Calculated properties

Pd12P2H5 [P4mm] by DFT (r2SCAN) → K0 170 GPa
TlLaTeSe [F-43m] by DFT (r2SCAN) → K0 34 GPa
cesium cobalt platinum telluride (Cs2Co2PtTe6) [P21/c] by DFT-PBEsol → K0 34 GPa
lithium barium tungsten oxide (Li2BaW2O8) [P21/c] by DFT (r2SCAN) → K0 23 GPa
rhombohedral diantimony tritelluride [R-3m] by r²SCAN+rVV10 → K0 31 GPa; vs experiment: bulk modulus 44.8 GPa (single crystal)
Mg7Sn2Bi2 intermetallic [R-3m] by DFT (r2SCAN) → K0 43 GPa
Sr3AuSi5 [P-62m] by DFT (r2SCAN) → K0 69 GPa
Mo2SiAs [P-6m2] by DFT-PBEsol → K0 208 GPa
lithium gallium silicide (LiGa6Si) [R-3m] by r²SCAN+rVV10 → K0 63 GPa
hafnium titanium nitride (HfTiN2) [R-3m] by DFT-PBEsol → K0 281 GPa
B20-type rhodium monogermanide by DFT (r2SCAN) → K0 97 GPa
silver magnesium gallium selenide (AgMg2GaSe4) [I-42m] by r²SCAN+rVV10 → K0 55 GPa
MgSi4C4 [R-3m] by DFT (r2SCAN) → K0 190 GPa
palladium platinum phosphide (PdPtP4) [P21/c] by DFT (r2SCAN) → K0 171 GPa
Y2Ti2O7 [P-1] by DFT (r2SCAN) → K0 167 GPa; vs experiment: Y2Ti2O7 (Fd-3m): bulk modulus 204 GPa (high-pressure X-ray diffraction)
lutetium thallium carbide (Lu2TlC) [P63/mmc] by DFT (r2SCAN) → K0 82 GPa